Calculations on a (11-20) slab of rhombohedral ordered In0.5Ga0.5P0.5As0.5 (space group No. 160) (film thickness 8.3 Å) with LDA yield an electron affinity of 4.26 eV.
With HSE06@PBE, we obtain for a sheet of CaH2O2 (space group P-3m1) (4 layers) an electron affinity of 0.87 eV.
Calculations on a (001)-cut slab of CsCl (roughly 14 angstroms thick) with optB88-vdW (remark: doubtful) yield an electron affinity of 2.30 eV.
Calculations on a (001) slab of monoclinic LiSbS2 (space group No. 15) (film thickness 8.2 Å) with PBEsol yield an electron affinity of 4.02 eV.
With r2SCAN, we obtain for a (11-20) slab of rhombohedral ordered In0.2Ga0.4Al0.4As (space group No. 160) (film thickness 8.2 Å) an electron affinity of 3.95 eV.
With HSE06, we obtain for a (11-20) slab of rhombohedral InAlSbBi (space group No. 160) (film thickness 4.6 Å) an electron affinity of 3.52 eV.
Calculations on a (100) slab of tetragonal BeCdSn2P4 (space group No. 82) (film thickness 8.5 Å) with PBE yield an electron affinity of 4.08 eV.
Calculations on the (001) surface of monoclinic HfO2 (space group P21/c) (13.1 Å film) with PW91 yield an electron affinity of 3.17 eV. In experiments on HfO2 (phase not stated), the electron affinity is 2.5 eV.
With LAK, we obtain for a (100) slab of orthorhombic Li2GeO3 (space group No. 36) (film thickness 14.5 Å) an electron affinity of 1.95 eV.
With PBE0@PBE, we obtain for a (100) slab of monoclinic TeSe5 (space group No. 5) (film thickness 5.3 Å) an electron affinity of 4.98 eV.
Calculations on the (11-20) surface of ilmenite-type LiTaO3 (space group R-3) (7.9 Å film) with PBE yield an electron affinity of 2.84 eV.
Calculations on a (11-20) slab of trigonal ordered GaP0.5As0.5 (space group No. 156) (film thickness 3.9 Å) with PBEsol yield an electron affinity of 3.84 eV.
With PBEsol, we obtain for a (11-20) slab of 2H-InAs (film thickness 12.9 Å) an electron affinity of 4.27 eV. Measurements on InAs (zincblende, F-43m) find an electron affinity of 4.9 eV (298 K).
With r2SCAN, we obtain for the (10-10) surface of lonsdaleite (C) (space group P63/mmc) (4.4 Å film, hydrogen-capped) an electron affinity of 0.63 eV.
With PBE+D3(BJ), we obtain for a (0001) slab of α-Ga2O3 (space group No. 167) (film thickness 6.8 Å) an electron affinity of 4.21 eV. Measurements on Ga2O3 (C2/m) find an electron affinity of 4 eV.
Calculations on a (11-20) slab of rhombohedral ordered GaAs0.8Sb0.2 (space group No. 160) (film thickness 6.2 Å) with PBE yield an electron affinity of 4.61 eV.
Calculations on a (110)-cut slab of ordered Sc0.5In0.5N (roughly 9 Å in thickness, corresponding to a {100} face of the cubic parent) with PBEsol yield an electron affinity of 3.77 eV.
With HSE06@PBE, we obtain for an isolated sheet of orthorhombic GeS (space group No. 62) (1 monolayer) an electron affinity of 3.00 eV. In experiments on GeS (Pnma), the electron affinity is 4.11 eV (photoemission ionisation energy minus band gap).
With r2SCAN+D4, we obtain for an isolated sheet of InSe an electron affinity of 4.21 eV.
With rev-vdW-DF2, we obtain for an isolated sheet of orthorhombic ordered W0.5Mo0.5Te2 (space group No. 59) (2-layer) an electron affinity of 3.97 eV.
With LDA, we obtain for a (010) slab of orthorhombic ordered Ge0.25Si0.75 (space group No. 26) (6.7 Å film with H-terminated surfaces) an electron affinity of 3.73 eV.
Calculations on a sheet of SbScSe2Te (space group R3m) (1 layer) with LDA (remark: doubtful) yield an electron affinity of 4.16 eV.
Calculations on a sheet of TiGaCl6 (space group R3) (2 layers) with LDA yield an electron affinity of 5.43 eV.
Calculations on an isolated sheet of trigonal PbBrI (space group No. 156) (2-layer) with LDA (remark: doubtful) yield an electron affinity of 4.07 eV.